r2SCAN run on K4As4O9 in Pm finished: volume = 18.2 Å³ per atom
r²SCAN+rVV10 run on monoclinic TlRhZrS4 in C2/c, #15 finished: volume = 21.6 Å³ per atom
r²SCAN+U run on V2ReO6 in P42/mnm finished: volume = 10.4 Å³ per atom
r²SCAN+rVV10 run on rhombohedral Gd(NH2)3 in R-3c, #167 finished: volume = 9.1 Å³ per atom
r2SCAN run on monoclinic TiO2 in P21/c, #14 finished: volume = 10.3 Å³ per atom [measured: TiO2 (P42/mnm): volume = 10.40 Å³/atom (diffraction)]
r2SCAN run on Gd2NiSnO6 in P21/c finished: volume = 12.1 Å³ per atom
r2SCAN run on KBaNbO4 in P-3m1, no spin finished: volume = 19.4 Å³ per atom
r2SCAN run on tetragonal LiFe6PdN2 in P4/mmm, #123 finished: volume = 11.1 Å³ per atom
r²SCAN+U run on ScTiO3 in Cc finished: volume = 11.2 Å³ per atom
r2SCAN run on hexagonal Zr8Ti in P-62m, #189 finished: volume = 22.5 Å³ per atom
HSE06 run on tetragonal KAgF2 in I41/amd, #141 finished: volume = 17.5 Å³ per atom
r2SCAN run on tetragonal CoOs2Ir5 in P4/nmm, #129 finished: volume = 13.8 Å³ per atom
r2SCAN run on tetragonal CaNbN2 in P4/nmm, #129 finished: volume = 14.8 Å³ per atom
r2SCAN run on trigonal LiVAlH6 in P-31c, #163 finished: volume = 8.1 Å³ per atom
r2SCAN run on monoclinic Na2MgF4 in P21/c, #14 finished: volume = 12.2 Å³ per atom
PBE run on trigonal Rb2MnF6 in P-3m1, #164 finished: volume = 17.0 Å³ per atom [measured: Rb2MnF6 (Fm-3m): volume = 16.64 Å³/atom (diffraction)]